Computed values

Calculations on conduction-band electrons in Hf2Pt2GaSb (space group I-42d) with HSE06 + SOC yield a Seebeck coefficient α for a doping density of 1e+18/cm³ at 300 K of -515 uV/K, a Seebeck coefficient α for a doping density of 1e+19/cm³ at 300 K of -323 uV/K, a Seebeck coefficient α for a doping density of 1e+20/cm³ at 300 K of -169 uV/K and a Seebeck coefficient α for a doping density of 1e+21/cm³ at 300 K of -50 uV/K. With HSE06 + SOC, we obtain for conduction-band electrons in CsMnO4 (space group Pnma) (remark: The electrons are so heavy that they may hop rather than move in bands, which the calculation assumes) a Seebeck coefficient α for a doping density of 1e+18/cm³ at 900 K of -853 uV/K, a Seebeck coefficient α for a doping density of 1e+19/cm³ at 900 K of -655 uV/K, a Seebeck coefficient α for a doping density of 1e+20/cm³ at 900 K of -456 uV/K and a Seebeck coefficient α for a doping density of 1e+21/cm³ at 900 K of -257 uV/K. With r2SCAN + SOC, we obtain for FeAsSe (space group P21/c) (remark: The undoped crystal's own electrons and holes change the coefficient by 10 μV/K or more up to 10¹⁹ per cm³ at 600 K and up to 10²⁰ at 900 K, and the second set's often at heavier doping and lower temperature too. Those values, of which some even have their sign reversed, hang on the gap, and on giving electrons and holes the same relaxation time. r2SCAN usually makes a gap too narrow) an intrinsic S at T = 300 K (DOS scattering model) of -174 uV/K, an intrinsic S at T = 600 K (DOS scattering model) of -147 uV/K and an intrinsic S at T = 900 K (DOS scattering model) of -161 uV/K. Experimentally, Al2Si2O5(OH)4 (P1) has a Debye temperature of 500 K (powder, calorimetric, adiabatic calorimetry). Calculations on Al2Si2O5(OH)4 (space group Cc) with r2SCAN+rVV10 yield a maximum phonon wavenumber of 3868 cm-1, a maximum ωLO(Γ) of 3868 cm-1, an average phonon frequency of 786 cm-1, a TD derived from the average phonon frequency of 1509 K, a maximum phonon gap of 2582 cm-1 and a zero-point energy (ZPE) of 146.2 meV atom⁻¹.